First-principles data

WNi$_{2}$Pt$_{2}$ intermetallic (space group C2/m, monoclinic) was studied in PET-OMat-S (machine-learned potential), where its volume equals 14 Å³ per atom.
Within DSH, B$_{2}$AsSb (space group P$\bar{4}$m2, tetragonal) (+4.5% shear strain between [100] and [001]) is found to have a calculated band gap of 1.2 eV.
Within GAM, rutile GeO2 (space group P42/mnm) is found to have a mean electronic relative permittivity of 4.131, a long-wavelength refractive index (mean over directions) of 2.032 and a birefringence (extraordinary less ordinary index) of 0.074. When it is measured, the electronic permittivity is 4.4 (along c) and the refractive index is 2.016 (crystalline, 6-coordinated Ge, at 589 nm, mean over crystal directions if anisotropic). When GeO2 (hexagonal, P3121) is measured, the size of the birefringence is 0.04.
TiMo$_{2}$CN$_{2}$ (space group P3m1, trigonal) was studied in r²SCAN, where its spin polarisation near the Fermi level equals -52.35 % and its largest spin moment on one atom equals 0.276 μB.